Computed values

Bi₂SrTe₄ [R3̄m] was studied in HSE, where its calculated least direct gap equals 0.99 eV.
Within HSE, GeMoO₄ [I4₁md] is found to have a calculated least direct gap of 1.10 eV and a density of 6.25 g/cm³.
Within HSE, Dy₂S₅Zr [Pnma] (remark: 4f levels left out) is found to have a calculated least direct gap of 2.01 eV and a calculated band gap with spin-orbit coupling of 1.98 eV.
Within r2SCAN+U, Ba₅Cr₅O₁₄ [P3̄m1] is found to have a calculated least direct gap of 0.21 eV and a calculated band gap with spin-orbit coupling of 0.21 eV.
α-PbO2-type SnO2 [Pbcn] was studied in r2SCANh, where its calculated least direct gap equals 3.09 eV and its density equals 7.11 g/cm³. In the lab, SnO2 (Pbcn) shows a band gap of 3.74 eV (film, optical transmission). In the lab, SnO2 (cassiterite (rutile type), P42/mnm) shows a density of 6.8 g/cm³.
K₂Se₃Zr [Cmc2₁] was studied in HSE, where its calculated least direct gap equals 2.28 eV.
Within HSE, AsDyTe [Pnma] (remark: 4f levels left out) is found to have a calculated least direct gap of 0.67 eV.
Within HSE, O₈SnW₂ [P2/c] is found to have a calculated least direct gap of 4.43 eV, a calculated band gap with spin-orbit coupling of 4.34 eV, a density of 7.53 g/cm³ and an energy above competing phases of 81 meV/atom.